Calculated properties

GGA-PBE predicts that Ge1 Hf2 Ni2 Si3 [Pm, no. 6] (-1% uniaxial strain along [100]) has a volume of 16.4 Å³ per atom.

In experiments on SrZrO3 (Pnma), the volume is 13.79 Å³/atom (diffraction). LDA gives SrZrO$_{3}$ (strontium zirconate) [Imma, no. 74] a volume of 13.4 Å³ per atom.

r²SCAN predicts that AlNbO$_{4}$ (aluminum niobate) [Pbcn, no. 60] (+2.4% biaxial strain in the (001) plane) has a volume of 10.3 Å³ per atom.

PET-OMAD-S+D3(BJ) (machine-learned potential) gives Al1 B1 N2 [P$\bar{4}$m2, no. 115] (+2% biaxial strain in the (100) plane) a volume of 8.2 Å³ per atom.

GGA-PBE predicts that Cd2CrO4 [I4/mmm] has a volume of 11.9 Å³ per atom.

As measured, Ga7 Te10 (R32) at ambient pressure has a volume of 31.10 Å³/atom (diffraction). GGA-PBEsol gives Ga7 Te10 [R32, no. 155] (at 6 GPa) a volume of 26.4 Å³ per atom.

r2SCAN+D3(BJ) predicts that LaYAl2O6 [R32] (+2.4% uniaxial strain along [11-20]) has a volume of 10.6 Å³ per atom.

PET-OMat-S (machine-learned potential) predicts that CaY2CrO6 [R-3] (at 8 GPa) has a volume of 12.3 Å³ per atom.

GGA-PBE predicts that As1 Ba1 Ca2 P1 [P4mm, no. 99] has a volume of 36.7 Å³ per atom.

GGA-PBE gives boron carbide (B$_{13}$C$_{2}$) (+1.5% biaxial strain in the (10-10) plane) a volume of 7.6 Å³ per atom.

When C (P63/mmc) is measured, the volume is 5.66 Å³/atom (diffraction). GGA-PBEsol predicts that lonsdaleite (C) [P63/mmc] has a volume of 5.6 Å³ per atom.

MACE-MPA-0 (machine-learned potential) gives Ta2Ir3Pt3B2 [P4mm] a volume of 15.6 Å³ per atom.